Computed values

Cu3Pt2Sr (space group P6/mmm) | HSE06 | calculated band gap: 0.00 eV
ordered Ta2.5Nb0.5C2 (space group P4/m) | r²SCAN+SOC | calculated band gap: 0.00 eV
AlZn3Mg2 (space group R-3m) | r2SCAN | calculated band gap: 0.00 eV
Ga4AsPSb2 (space group I-4), uniaxial [100] strain of +1.5%, laterally clamped | B3LYP | calculated band gap: 0.82 eV
SnPb2Br6 (space group R-3m), at a pressure of 4 GPa | RS-DDH | calculated band gap: 2.93 eV
CsAcSeTe (space group R3m), -2.4% uniaxial strain along [0001] | DSH | calculated band gap: 3.39 eV
ZB indium phosphide | HSE06 | calculated band gap: 1.39 eV; vs experiment: band gap = 1.35 eV (cubic (-43m))
In2Ga2P3Sb (space group Amm2) | HSE06 | calculated band gap: 0.28 eV
fluorite calcium fluoride, ε_[110] = -1%, uniaxial | HSE06 | calculated band gap: 9.47 eV; vs experiment: unstrained CaF2 (Fm-3m): optical gap = 11.11 eV (single crystal, synchrotron normal-incidence reflectance)
CuBa4LiC2O10 (space group I-42m), ε_[100] = +1.5%, uniaxial | M06-2X | calculated band gap: 6.14 eV
Ru2Mn2YLaP4 (space group C222) | MS0 | calculated band gap: 0.00 eV
YLiSe2 (space group P-3m1) | M06 | calculated band gap: 3.19 eV
Cd2Si2P3Sb (space group C2) | HSE06 | calculated band gap: 1.49 eV
Sn3S4Se2 (space group P3m1) | DD-RSH-CAM | calculated band gap: 1.85 eV
Li5HF4 (space group R-3m) | r²SCAN+rVV10 | calculated band gap: 5.94 eV
BiNb2Na3O9 (space group P-3m1) | r2SCAN | calculated band gap: 2.10 eV
ordered In0.6Al0.4As (space group Imm2) | r²SCAN+D3(BJ) | calculated band gap: 1.03 eV
ordered Mg0.2Cd0.8O (space group I-4), ε_[001] = -0.75%, uniaxial | PBEsol0+SOC | calculated band gap: 2.23 eV
Na2Rb4PAs (space group P-6m2) | r²SCAN+SOC | calculated band gap: 0.51 eV
Li2RbSb (space group R-3m) | HSE06 | calculated band gap: 1.15 eV
Au9Pt2Ni (space group C2/m), -1.5% biaxial strain parallel to (001) | r2SCAN | calculated band gap: 0.00 eV
FePt2Ni (space group P4/mmm), -0.75% uniaxial strain along [001] | rev-vdW-DF2 | calculated band gap: 0.00 eV
B2AsSb (space group P-4m2), +3% shear strain between [100] and [001] | evGW0@PBEsol | calculated band gap: 1.24 eV
PdNi2Sc9 (space group Immm) | HSE12s | calculated band gap: 0.00 eV
Cs4PI (space group C2/m) | LDA | calculated band gap: 0.00 eV
Al2In3P2As3 (space group Imm2), shear strain of +3% between the [100] and [001] directions | HSE06 | calculated band gap: 1.43 eV
Rh2TaB4 (space group Immm), uniaxial [001] strain of +1.5%, laterally clamped | HSE06 | calculated band gap: 0.00 eV
Ti2S (space group P63/mmc), cell parameters taken from Hf2S | HSE12 | calculated band gap: 0.00 eV; vs experiment: unstrained Ti2S (Pnnm): band gap = 0 eV (metallic, no gap)
TiGeO4 (space group I-4m2), -1% biaxial strain in the (001) plane | r2SCAN | calculated band gap: 2.90 eV
GaMn2AgTe4 (space group I-42m) | HISS | calculated band gap: 2.52 eV
Zn2Au2Pd (space group R-3m), at a pressure of 4.5 GPa | PBEsol | calculated band gap: 0.00 eV
InLuTe2 (space group R3m) | r2SCAN | calculated band gap: 0.26 eV